[PBE+U] In2V2O3S3 [C2], spins alternating (010) planes: net magnetization = 0.0 μ_B/atom
[GGA-PBEsol] Al5P4As [I-4]: atomic volume = 21 Å^3/atom
[GGA-PBEsol] NaAu2Ni2P4 [P-3m1] (remark: doubtful): density of electronic states g(E) within roughly 0.2 eV on either side of the Fermi level = 0.514 states/eV per atom
[PET-MAD-S 1.6+D3(BJ) (machine-learned potential)] ordered Ti0.5Zr0.5S2 [P3m1], under uniaxial strain of +0.75% in the [11-20] direction: atomic volume = 21 Å^3/atom
[GGA-PBE] RuCoPdNi [Pmmm], -3% (001) biaxial strain: atomic volume = 13 Å^3/atom
[GGA-PBE] RuTiSn [P63mc], in the CuTiSn lattice: density of electronic states g(E) within roughly 0.2 eV on either side of the Fermi level = 0.842 states/eV per atom
[AM05] HfGeO4 [P-4m2]: calculated band gap = 0.9 eV
[SCAN] AlB2-type TaB2 [P6/mmm]: density of electronic states g(E) within roughly 0.2 eV on either side of the Fermi level = 0.307 states/eV per atom, mean carrier speed at the Fermi energy = 9.332 10⁵ m/s
[GGA-PBEsol] HfWAlC [P-6m2], pressurized to 8 GPa: unit cell dimension a = 3.066 Å, lattice constant c = 13.65 Å, calculated density = 12.00 g/cm^3, mean nearest-neighbour distance = 2.308 Å
[SevenNet-0 (machine-learned potential)] NbSi7C8 [Cm]: B_0 = 195 GPa
[SevenNet-l3i5 (machine-learned potential)] V2N [I41/amd]: wavenumber of the lowest-lying optical phonon at the Brillouin zone centre (negative if imaginary) = 180.6 cm^-1
[GGA-PBEsol] ordered Cd0.4Zn0.6S [R3m], -1% (11-20) biaxial strain: directional harmonic mean hole mass ⟨1/m_h*⟩⁻¹ = 0.410 m₀, total energy per atom referenced to zero strain = 1.694 meV atom⁻¹, average in-plane normal stress (+ tensile, − compressive) = -1.128 GPa
[r²SCAN] Cu3Au-type TaIr3, +0.75% (001) biaxial strain (remark: without LO-TO splitting): highest-frequency Γ mode without LO–TO splitting = 176 cm^-1
[GGA-PBEsol] Ti2VMn2Zn3 [Amm2], +1% biaxial strain in the (001) plane (remark: doubtful): unit cell dimension a = 2.995 Å, b = 5.900 Å, lattice constant c = 12.35 Å, calculated density = 6.887 g/cm^3, mean nearest-neighbour distance = 2.535 Å, shortest center-to-vertex distance in the Ti coordination polyhedron = 2.662 Å
[vdW-DF2] 3R-MoSSe: wavenumber of the lowest-lying optical phonon at the Brillouin zone centre (negative if imaginary) = 177.6 cm^-1
[GGA-PBE] Hf2Nb3 [Fmmm], +0.75% biaxial strain in the (100) plane: largest Nb–ligand distance in the first coordination shell = 3.503 Å, ε_⊥ (normal to the (100) plane) = -1.054 %
[GGA-PBE] Ta2O5 [I4/mmm]: heat of formation = -2.7 eV per atom; vs expt.: Ta2O5 (phase not stated): formation enthalpy -489 kcal/mol (298 K)
[GGA-PBEsol] Al2Zr2O7 [C2/m], pressurized to 8 GPa: electron band mass = 1.00 m₀
[r2SCAN+D3(BJ)] beta-BiI [C2/m]: calculated band gap = 1.0 eV; vs expt.: band gap 0.12 eV (at 316 K, by angle-resolved photoemission, on a single crystal)
[HSE06@PBE] Pb2ZrHfO6 [P4/mmm]: calculated band gap = 3.5 eV
[CHGNet 0.3.0 (machine-learned potential)] ordered Si0.5Ge0.5 [P21/m], -1.2% (001) biaxial strain: atomic volume = 22 Å^3/atom
[rSCAN] K3CoF6 [Fm-3m], +4.5% (001) biaxial strain: highest spin magnetic moment among all atomic sites = 3.239 μ_B
[GGA-PBE] Te [P4/mmm]: density of electronic states g(E) within roughly 0.4 eV on either side of the Fermi level = 0.572 states/eV per atom
[GGA-PBEsol] InAl4N5 [R-3m], -1.5% biaxial strain in the (0001) plane: electron band mass = 0.52 m₀
[r2SCAN+SOC] In2NP [P-4m2]: calculated band gap = 0.0 eV
[GGA-PBE] SnSi5C6 [P3m1], -4.5% biaxial strain in the (0001) plane, other dimensions held: mean nearest-neighbour distance = 1.870 Å, shortest center-to-vertex distance in the C coordination polyhedron = 1.819 Å, largest C–ligand distance in the first coordination shell = 2.020 Å
[r²SCAN] Tl2SnCl6 [Fm-3m]: atomic volume = 28 Å^3/atom; vs expt.: volume 27.53 Å³/atom (diffraction)
[r²SCAN] monoclinic MgWO4, +1.6% (100) biaxial strain: atomic volume = 11 Å^3/atom; vs expt.: unstrained MgWO4 (P2/c): volume 10.98 Å³/atom (diffraction)
[MACE-MPA-0 (machine-learned potential)] InGaTe3 [R32]: atomic volume = 31 Å^3/atom
[GGA-PBE] ordered In0.5Ga0.5Bi [R3m], in the InGaSb2 lattice: density of electronic states g(E) within roughly 0.2 eV on either side of the Fermi level = 0.109 states/eV per atom
[GGA-PBE] Cs2PbSnI6 [P4/m], -2.4% (001) biaxial strain: electron band mass = 0.13 m₀
[GGA-PBE] HfC [R3m], +2.4% (11-20) biaxial strain: calculated E_g (direct) = 0.429 eV